Calculated properties

## Ag2TeS3 [Cc]
r2SCAN+rVV10 results
V/N: 22.6 Å^3/atom
lab value: volume 22.90 Å³/atom (diffraction)

## Ga4Mn [Im-3m]
DFT-r2SCAN results
magnetization M: 0.00 μB/atom

## SrAl2O4 [P21]
the RPA on formation and cohesion (on r2SCAN's orbitals) results
RPA cohesive energy: 5.93 eV per atom
E_f (RPA): -3.39 eV per atom
lab value: formation enthalpy -2338.9 kJ/mol (α, 298 K)

## CuAsS [Pbcn], (001) surface
DFT-r2SCAN results
specific surface energy: 0.43 J/m²

## BaTe2Tl2 [R-3m]
DFT-r2SCAN results
formation energy: -1.06 eV per atom

## Co3Ga2Mn3 [R3m], pH: 7
a Pourbaix diagram (r2SCAN, with tabulated energies of ions and oxides) results
Pourbaix decomposition energy at pH 7 and 1.23 V: 3.89 eV per atom
mole fraction of constituent elements other than O and H leached or evolved as gas at 1.23 V, pH 7: 0.00 %
Pilling–Bedworth ratio for the O-containing solids formed at pH 7 and 1.23 V: 2.2

## Cs2F6Mo [P-3m1]
the RPA on the spins' coupling (on r2SCAN+U's orbitals) results
remark: too small to rank the orders
RPA energy difference ΔE = E(AFM) − E(FM): 0.0 meV per magnetic atom

## O6OsSr2Y [P4/mnc]
DFT-r2SCAN results
theoretical density: 6.61 g cm⁻³
energy above the lowest-energy combination of other phases: 15 meV per atom
energy of cohesion: 6.03 eV per atom

## Cl8Li5Sc [Cmmm]
DFT-r2SCAN results
magnetization M: 0.00 μB/atom

## CaSb2Te4 [R-3m]
HSE06, with r2SCAN's spin-orbit correction results
computed energy gap of the cell's light-absorbing material: 0.53 eV

## Mg3O8V2 [Cmce]
DFT-HSE06 results
computed minimum direct energy gap: 4.97 eV
lab value: optical gap 3.85 eV (fundamental absorption boundary, optical absorption)

## NbSe4Zr [P2/m]
r2SCAN+rVV10 results
computed band-gap energy: 0.00 eV

## BiInO2 [R-3m], spin-paired calculation
r2SCAN+rVV10 results
V/N: 15.5 Å^3/atom

## (11-20) CdIn4SSb4 surface [R3m]
DFT-r2SCAN results
specific surface energy: 0.39 J/m²

## La8CoNi2 [Pbcm]
DFT-r2SCAN results
V/N: 29.6 Å^3/atom

## AlAu2GaS4 [I-4]
DFT-HSE06 results
magnetization M: 0.00 μB/atom

## GdGeZn [P6_3/mmc]
DFT-r2SCAN results
largest site-resolved magnetic moment: 7.12 Bohr magnetons
net magnetization: 0.00 T
spin polarization ratio at the Fermi energy (absolute value): 0.00 %
energy change from FM to the most stable non-FM ordering: -8 meV per magnetic atom

## CaAl2Si2-type As2BaMg2 [P-3m1]
DFT-HSE06 results
computed band-gap energy: 1.68 eV

## sigma-Ni2O7P2 [P2_1/c]
r2SCAN+U results
magnetization M: 0.00 μB/atom

## (320) AgF6P surface [Fm-3m]
r2SCAN+rVV10 results
remark: perhaps lowered by a distortion
specific surface energy: 0.20 J/m²

## Na2Ti4O9 [C2/m]
r2SCAN+DMFT at 600 K results
relative contribution of one type of magnetic ion to the states at the poorer band edge (DMFT): 0.00 %

## MoO2Sc [C2/c]
r2SCAN+U results
theoretical density: 5.14 g cm⁻³
energy above the lowest-energy combination of other phases: 277 meV per atom

## BaGa2Te4 [I422]
r2SCAN+rVV10 results
shear elastic modulus: 17 GPa
Young's modulus: 41 GPa

## AlFe2Y [Pmma]
DFT-r2SCAN results
remark: the magnetic order is undecided
magnetization M: 1.05 μB/atom

## K3Li3P2 [P3m1]
DFT-r2SCAN results
V/N: 26.0 Å^3/atom

## corundum-type In2O3 [R-3c]
DFT-r2SCAN results
shear elastic modulus: 68 GPa
Young's modulus: 182 GPa
lab value: In2O3 (phase not stated): Young's modulus 160.03 GPa (film, 298 K, crystallised by plasma bombardment at -800 V bias, on glass, 30 nm indentation depth, nanoindentation)

## BaPb [Cmcm]
DFT-r2SCAN results
formation energy: -0.79 eV per atom
lab value: formation enthalpy -150 kJ/mol

## C6H3O4N2Cl [C2/c]
r2SCAN+rVV10 results
V/N: 11.3 Å^3/atom

## Hf3Si2 [P4/mbm]
DFT-r2SCAN results
bulk modulus K: 150 GPa

## Pt8Ta [I4/mmm]
DFT-r2SCAN results
theoretical density: 20.85 g cm⁻³
energy above the lowest-energy combination of other phases: -52 meV per atom
energy of cohesion: 6.38 eV per atom
N(E_F): 0.86 per eV per atom

## Ba2InO6Os [Fm-3m]
the RPA on the spins' coupling (on r2SCAN+U's orbitals) results
RPA energy difference ΔE = E(AFM) − E(FM): -24 meV per magnetic atom

## As4Ge2HgMg [I-4]
DFT-HSE06 results
computed band-gap energy: 0.71 eV